{"compound": "In3Ga2P4As", "space_group": "R3m", "method": "GGA-PBE", "volume [Å3/atom]": 24.8}
{"compound": "tetragonal IrRh2Sn", "space_group": "I4/mmm", "method": "MACE-MPA-0 (machine-learned potential)", "volume [Å3/atom]": 15.4}
{"compound": "trigonal HgSeTe2Zn2", "space_group": "P3m1", "method": "HSE", "computed band gap [eV]": 0.18}
{"compound": "cubic O3W", "system": "+0.5% biaxial strain in the (001) plane", "lab value": "unstrained O3W (P21/c): volume 13.24 Å³/atom (diffraction)", "method": "GGA-PBE", "volume [Å3/atom]": 14.2}
{"compound": "tetragonal RuW", "space_group": "P4/mmm", "method": "RPBE", "density of electronic states g(E) within roughly 0.2 eV on either side of the Fermi level [states/eV per atom]": 1.035, "average vF [10⁵ m/s]": 5.680}
{"compound": "Ti2S3Te", "space_group": "P3m1", "method": "PBE+D3(BJ)", "E_form [eV/atom]": -1.10}
{"compound": "NaCl-type HgS", "system": "on the lattice of CdS", "method": "GGA-PBEsol", "mean distance to the closest neighbouring atom [angstrom]": 2.695, "avg. NN distance at the Hg site (6 neighbors) [angstrom]": 2.695}
{"compound": "rhombohedral BiO6Sc2Ti", "space_group": "R32", "method": "GGA-PBE", "density ρ [g cm⁻³]": 5.702, "mean distance to the closest neighbouring atom [angstrom]": 2.011, "lattice parameter a [angstrom]": 5.618, "c-axis length [angstrom]": 14.15, "avg. NN distance at the Bi site (3 neighbors) [angstrom]": 2.293}